formula & symmetry & case & functional & remark & result & experimental value \\
\hline
MnFe & P$\bar{6}$m2, hexagonal & P-6m2 order with 64% unlike pairs & r²SCAN & - & density of states within about 0.2 eV of the Fermi energy 0.386 states/eV per atom; spin polarization around the Fermi energy -20.72 %; maximum local spin moment 3.707 μB & - \\
NbTiN & P4/nmm, tetragonal & - & PBEsol & - & formation energy from the elements -0.97 eV/atom & - \\
NaMgSb & P4/nmm, tetragonal & +1% uniaxial strain along [110] & HSE06@PBE & - & calculated direct gap E$_g$,dir 1.743 eV & - \\
CuPdAu$_7$ & P$\bar{3}$1m, trigonal & - & PBEsol & - & average volume per atom 16.1 Å³ per atom & - \\
Hf$_6$ScGaN & P3m1, trigonal & - & HSE06 & - & formation energy from the elements -0.45 eV/atom & - \\
Mg$_3$ZnN$_2$O & P4/mmm, tetragonal & - & r²SCAN & - & average volume per atom 11.1 Å³ per atom & - \\
Co5PdCu2 & R3m & - & SevenNet-l3i5 (machine-learned potential) & - & formation energy from the elements 0.02 eV/atom & - \\
Ni3CoInBi & P-6m2 & - & RPA@r2SCAN & - & formation energy from the elements 0.13 eV/atom & - \\
Mn$_2$Ag$_2$AsS$_6$ & C2/m, monoclinic & C2/m order with 56% unlike pairs & PBEsol & doubtful: the cells may differ in a second way, such as a distortion that only some of them made, so their differences needn't come from the stated change & maximum local spin moment 2.493 μB; energy measured from that of the C2/m ordering with an unlike-pair fraction of 67% -11.84 meV atom⁻¹ & - \\
Rh2Co3 & I4/mmm & - & WC & - & calculated E$_{gap}$ 0.00 eV & - \\
ordered In$_{0.8}$Al$_{0.2}$P$_{0.8}$As$_{0.2}$ & R3m, rhombohedral & +2% biaxial strain in the (11-20) plane, other dimensions held & PBEsol & - & calculated E$_{gap}$ 0.16 eV & - \\
LiCa4TaNb2O12 & I4/mmm & - & PBEsol & - & formation energy from the elements -2.84 eV/atom & - \\
LaAg$_7$O$_{12}$ & Im$\bar{3}$, cubic & - & WC & - & calculated E$_{gap}$ 0.00 eV & - \\
ScCu$_4$Cd & F$\bar{4}$3m, cubic & - & HSE06 & - & bulk elastic modulus 107 GPa & - \\
MnFe2Si & P4/mmm & spins up-up-down & LDA & - & magnetic moment 0.29 μB per atom & MnFe2Si (Fm-3m): saturation moment per atom 0.65 μB (magnetization) \\
thortveitite-type In2Ge2O7 & C2/m & -3.6% biaxial strain in the (100) plane & HSE06 & - & average volume per atom 12.5 Å³ per atom & unstrained In2Ge2O7 (C2/m): volume 12.54 Å³/atom (diffraction) \\